Simulation summary

titanite-type CaGe<sub>2</sub>O<sub>5</sub> (C2/c, monoclinic), Cr<sub>Ca</sub>, 1 in 4 by HSE → length of lattice vector a 6.469 Å, unit cell dimension b 8.751 Å, c lattice constant 6.926 Å, avg. dopant–NN distance (7 neighbors) 2.378 Å, volume change per atom -2.007 %
Co<sub>3</sub>FeIr<sub>4</sub> (C2/m, monoclinic), Ru<sub>Ir</sub>, 1 in 16 by r²SCAN (remark: doubtful) → length of lattice vector a 5.340 Å, unit cell dimension b 5.342 Å, avg. dopant–NN distance (12 neighbors) 2.631 Å
Al<sub>2</sub>CuPd (Fm-3m, cubic) by r²SCAN → length of lattice vector a 6.014 Å, volumetric mass density 6.838 g/cm3, average nearest-neighbour interatomic distance 2.604 Å, separation of the closest pair of atoms 2.604 Å
Sc2S3 (Fddd), Si substituting for S (site 2 of 2), 1 in 24 by r²SCAN → length of lattice vector a 7.443 Å, unit cell dimension b 10.40 Å, c lattice constant 22.17 Å, avg. dopant–NN distance (4 neighbors) 2.776 Å, volume change per atom 0.420 %
CsF<sub>7</sub>HI (P-1, triclinic), Tl<sub>Cs</sub>, 1 in 4 by HSE → length of lattice vector a 5.562 Å, unit cell dimension b 8.333 Å, c lattice constant 8.781 Å, avg. dopant–NN distance (16 neighbors) 3.323 Å, volume change per atom -0.754 %
Sb<sub>2</sub>Se<sub>2</sub>Te (R-3m, rhombohedral), Ni<sub>Sb</sub>, 1 in 26 by r²SCAN+rVV10 → length of lattice vector a 4.098 Å, c lattice constant 29.52 Å, avg. dopant–NN distance (6 neighbors) 2.696 Å, volume change per atom -1.371 %
Ba<sub>4</sub>GeZn<sub>3</sub> (Pmm2, orthorhombic), Al<sub>Ge</sub>, 1 in 4 by r²SCAN → length of lattice vector a 4.607 Å, unit cell dimension b 5.299 Å, c lattice constant 11.27 Å, avg. dopant–NN distance (2 neighbors) 2.511 Å, volume change per atom 0.578 %
AuCu<sub>2</sub>Mg (P4/mmm, tetragonal) by r²SCAN → length of lattice vector a 3.860 Å, c lattice constant 3.861 Å
C54 titanium disilicide (Fddd, orthorhombic), Mg<sub>Ti</sub>, 25% Mg by r²SCAN → length of lattice vector a 4.777 Å, unit cell dimension b 8.362 Å, c lattice constant 8.705 Å, avg. dopant–NN distance (10 neighbors) 2.789 Å, volume change per atom 3.774 %
InO<sub>8</sub>RbW<sub>2</sub> (P-3m1, trigonal), tungsten-site vanadium, 1 in 6 by r²SCAN → length of lattice vector a 5.853 Å, c lattice constant 7.601 Å, avg. dopant–NN distance (4 neighbors) 1.704 Å, volume change per atom -0.467 %
Al<sub>2</sub>Ni (C2/m, monoclinic) by r²SCAN → length of lattice vector a 13.34 Å, unit cell dimension b 2.779 Å, c lattice constant 4.460 Å, volumetric mass density 4.706 g/cm3, average nearest-neighbour interatomic distance 2.477 Å, cell angle beta (conventional cell) 106.0 degrees
full-Heusler Co<sub>2</sub>MnSi, Mg<sub>Si</sub>, 1 in 8 by r²SCAN → length of lattice vector a 5.603 Å, avg. dopant–NN distance (8 neighbors) 2.501 Å, volume change per atom 0.959 %
Co<sub>3</sub>RhSb<sub>12</sub> (R-3, rhombohedral), Pb<sub>Sb</sub> (next to 1 Co, 1 Rh and 2 Sb), 1 in 24 by r²SCAN → length of lattice vector a 12.97 Å, c lattice constant 7.890 Å, avg. dopant–NN distance (4 neighbors) 2.828 Å, volume change per atom 0.624 %
CaHfGeO5 (C2/c), F substituting for O (site 1 of 3), 1 in 20 by r²SCAN → length of lattice vector a 6.843 Å, unit cell dimension b 9.157 Å, c lattice constant 7.567 Å, avg. dopant–NN distance (3 neighbors) 2.245 Å, volume change per atom 1.917 %
HfTi2VN4 (P4mm) by r²SCAN → length of lattice vector a 3.042 Å, c lattice constant 8.599 Å
BiO<sub>6</sub>VZn<sub>2</sub> (P-1, triclinic), Ti<sub>Bi</sub>, 1 in 4 by HSE → length of lattice vector a 5.611 Å, unit cell dimension b 6.805 Å, c lattice constant 6.974 Å, avg. dopant–NN distance (3 neighbors) 1.839 Å, volume change per atom -2.974 %
Cu2HgSiS4 (Pmn21) by r²SCAN → length of lattice vector a 7.610 Å, unit cell dimension b 6.448 Å, c lattice constant 6.266 Å [lab value: a = 7.592, b = 6.484, c = 6.269 Å (cell quoted from ICSD entry 627928, on the paper's own axes)]
MgRhZn (Pm, monoclinic) by r²SCAN → length of lattice vector a 3.095 Å, unit cell dimension b 4.267 Å, c lattice constant 6.804 Å, volumetric mass density 7.309 g/cm3, average nearest-neighbour interatomic distance 2.643 Å, average distance from Mg to its 14 nearest neighbors 2.859 Å
Nb4Mo5 (I4/mmm), Hf substituting for Nb, 1 in 12 by r²SCAN → length of lattice vector a 9.673 Å, c lattice constant 3.205 Å, avg. dopant–NN distance (14 neighbors) 3.009 Å, volume change per atom 0.552 %
BrCaHS (P6<sub>3</sub>mc, hexagonal), Cl<sub>Br</sub>, 1 in 18 by HSE → length of lattice vector a 4.348 Å, c lattice constant 13.14 Å, avg. dopant–NN distance (6 neighbors) 3.231 Å, volume change per atom -0.120 %
Cu<sub>2</sub>S<sub>4</sub>SiSr (I-42m, tetragonal), Sb<sub>Si</sub>, 1 in 4 by r²SCAN → length of lattice vector a 6.220 Å, c lattice constant 8.504 Å, avg. dopant–NN distance (4 neighbors) 2.481 Å, volume change per atom 4.196 %
H<sub>2</sub>NaO<sub>4</sub>S<sub>2</sub> (C2, monoclinic) by HSE → length of lattice vector a 15.18 Å, unit cell dimension b 6.421 Å, c lattice constant 5.397 Å
LaO<sub>12</sub>Sc<sub>4</sub>Y<sub>3</sub> (Pm, monoclinic), Hf<sub>Sc</sub> (site 1 of 2), 1 in 8 by r²SCAN → length of lattice vector a 5.504 Å, unit cell dimension b 7.961 Å, c lattice constant 5.755 Å, avg. dopant–NN distance (6 neighbors) 2.086 Å, volume change per atom 0.620 %
PtSnNb2S8, sheet by r²SCAN → length of lattice vector a 3.515 Å, unit cell dimension b 12.30 Å, thickness excluding van der Waals radii 3.164 Å
Ba2Pt3PdGa4 (C222), Pb substituting for Ga (site 2 of 3), 1 in 12 by GGA-PBEsol → length of lattice vector a 6.365 Å, unit cell dimension b 6.401 Å, c lattice constant 10.23 Å, avg. dopant–NN distance (4 neighbors) 2.759 Å, volume change per atom 1.871 %
AuNi<sub>5</sub>Se<sub>8</sub> (I-4m2, tetragonal), Bi<sub>Se</sub> (next to 1 Au and 3 Ni), 1 in 16 by r²SCAN → length of lattice vector a 7.203 Å, c lattice constant 10.17 Å, avg. dopant–NN distance (4 neighbors) 2.652 Å, volume change per atom 1.687 %
β-PbO2 (P42/mnm), Au substituting for Pb, 1 in 8 by r²SCAN → length of lattice vector a 4.975 Å, c lattice constant 3.379 Å, avg. dopant–NN distance (6 neighbors) 2.053 Å, volume change per atom -1.161 %
CSSc<sub>2</sub> (P6<sub>3</sub>/mmc, hexagonal), Sb<sub>S</sub>, 1 in 8 by r²SCAN → length of lattice vector a 3.460 Å, c lattice constant 12.13 Å, avg. dopant–NN distance (6 neighbors) 2.791 Å, volume change per atom 2.438 %
Co<sub>11</sub>Ir<sub>3</sub> (P-6m2, hexagonal), Au<sub>Ir</sub> (site 1 of 2), 16.7% Au by GGA-PBEsol → length of lattice vector a 2.574 Å, c lattice constant 28.20 Å, avg. dopant–NN distance (12 neighbors) 2.664 Å, volume change per atom 1.043 %
Pd<sub>7</sub>Rh (Fm-3m, cubic), Mn<sub>Rh</sub>, 1 in 4 by GGA-PBEsol → length of lattice vector a 7.730 Å, avg. dopant–NN distance (12 neighbors) 2.723 Å, volume change per atom 0.122 %
CuSn<sub>2</sub>Sr (Cmcm, orthorhombic) by GGA-PBEsol → length of lattice vector a 4.538 Å, unit cell dimension b 19.26 Å, c lattice constant 4.521 Å, volumetric mass density 6.532 g/cm3, average nearest-neighbour interatomic distance 2.800 Å, separation of the closest pair of atoms 2.544 Å [lab value: a = 4.57, b = 19.55, c = 4.52 Å (diffraction, on the paper's own axes)]
Hf2Si (I4/mcm) by r²SCAN → length of lattice vector a 6.559 Å, c lattice constant 5.169 Å, volumetric mass density 11.50 g/cm3, average nearest-neighbour interatomic distance 2.723 Å, separation of the closest pair of atoms 2.584 Å [lab value: a = 6.48, c = 5.21 Å (tetragonal), density = 11.49 g/cm³ (Al2Cu type)]